Simulation summary

- SnZrBa2O6 in No. 123: SevenNet-0 (machine-learned potential) lowest zone-center optical phonon frequency (negative if imaginary) 76.24 cm⁻¹
- Hg2CdTe3 in C2, -1.2% biaxial strain in the (001) plane: DFT-LDA volume 28.7 A^3/atom
- VZnBaO4 in No. 107, at a pressure of 10 GPa: DFT-LDA computed band gap 0.00 eV
- h-Al2Ti: DFT-LDA volume 15.1 A^3/atom [measured: volume 16.09 Å³/atom (diffraction)]
- ordered Hf0.25Zr0.75Se2 in No. 121: DFT (PBE) m_h* (harmonic average over directions) 0.324 m0
- NiCoRb3O4 in No. 63: r2SCAN meta-GGA net magnetic moment μ 0.22 Bohr magnetons per atom
- BiAlPd4Y4 in No. 83, uniaxial strain ∥ [100]: -3%: AM05 computed band gap 0.00 eV
- MoSSe in P-6m2: rev-vdW-DF2 heat of formation -0.86 eV atom⁻¹
- orthorhombic barium metatitanate, +0.75% (010) biaxial strain: HSE06 hybrid DFT computed band gap 3.46 eV [measured: unstrained BaTiO3 (perovskite, P4mm): band gap 3.22 eV]
- MgZn2O3 in P3m1, -3% biaxial strain in the (0001) plane: DFT (PBEsol) volume 11.5 A^3/atom
- filled skutterudite Os4LaP12 in No. 204: AM05 average DOS within approximately ±0.4 eV of the Fermi level 0.239 states/eV per atom
- PbGaCu6 in No. 25, uniaxial strain ∥ [100]: -2%: PET-OMat-S (machine-learned potential) strain energy 1.773 meV/atom, axial stress under uniaxial loading (tensile positive) -1.942 GPa
- sodium bismuth disulfide (NaBiS2) in No. 123: DFT (PBEsol) volume 22.4 A^3/atom
- ScBiSTe2, isolated sheet, under an in-plane biaxial strain of +2%: HSE06 hybrid DFT computed band gap 1.38 eV
- WTiSi2 in Pmc21: DFT-LDA average DOS within approximately ±0.2 eV of the Fermi level 0.703 states/eV per atom
- HfSiC2 in No. 160: DFT (PBEsol) (remark: without LO-TO splitting) highest phonon wavenumber at q = 0 (without LO–TO splitting) 780 cm⁻¹
- ordered MoS1.25Se0.75 in No. 156, +2.4% biaxial (0001) strain at constant perpendicular cell length: GFN1-xTB (tight binding) (remark: doubtful: it relaxed to a cell whose proportions differ from the given one's by over 8%) computed band gap 0.00 eV
- HfNbSi4 in Amm2: PET-OMAD-S (machine-learned potential) (remark: without LO-TO splitting) highest phonon wavenumber at q = 0 (without LO–TO splitting) 446 cm⁻¹
- SnTi2PbO6 in No. 123: DFT (PBE) volume 12.4 A^3/atom
- SnZnTi6 in No. 187, -1% (11-20) biaxial strain: PET-OMAD-S (machine-learned potential) strain energy 1.657 meV/atom, mean in-plane stress (negative in compression) -0.994 GPa
- RbLaF4 in R-3m, +1.6% biaxial strain in the (0001) plane: DFT-LDA (remark: doubtful) m_h* (harmonic average over directions) 4.121 m0
- ordered HfSe1.5Te0.5, isolated sheet: PBE+SOC (remark: doubtful) average DOS within approximately ±0.2 eV of the Fermi level 0.126 states/eV per atom
- HgMoTa2 in No. 225: PET-OMat-S (machine-learned potential) heat of formation 0.33 eV atom⁻¹
- K2SbNbO6 in No. 25, -1% (100) biaxial strain: DFT (PBEsol) volume 12.4 A^3/atom
- Sn3BaO4 in No. 8: SevenNet-0 (machine-learned potential) (remark: doubtful: it includes the strain energy of another functional's geometry) heat of formation -1.50 eV atom⁻¹
- ordered Sn0.75Ge0.25Se in No. 6, +1% (001) biaxial strain: rev-vdW-DF2 m_h* (harmonic average over directions) 0.366 m0, strain energy 1.237 meV/atom, mean in-plane stress (negative in compression) 0.795 GPa
- Co3RuSi8 in No. 12: PET-OMat-S (machine-learned potential) heat of formation -0.39 eV atom⁻¹
- L11 CuNi, at a pressure of 6 GPa: MEAM (force field) volume 11.0 A^3/atom
- Al2Mo in No. 123: r2SCAN meta-GGA (remark: without LO-TO splitting) highest phonon wavenumber at q = 0 (without LO–TO splitting) 380 cm⁻¹
- LuYH6O6 in No. 174: DFT (PBEsol) (remark: doubtful: the cell is unstable against strain in DFT) single-crystal elastic constant C11 119.2 GPa, single-crystal elastic constant C12 51.11 GPa, single-crystal elastic constant C13 67.16 GPa, single-crystal elastic constant C33 187.4 GPa, single-crystal elastic constant C44 -26.16 GPa
- SnTa in No. 164: DFT (PBEsol) average band velocity magnitude at E_F 3.661 10⁵ m/s
- WSi2C3 in No. 156: SevenNet-0 (machine-learned potential) heat of formation 0.01 eV atom⁻¹